[PBEsol] Cs₂I₆PbSn (space group P4/m): calculated min. direct gap = 0.715 eV [measured: Cs2I6PbSn (alloy, Pnma): band gap = 1.35 eV (film, optical absorption onset)]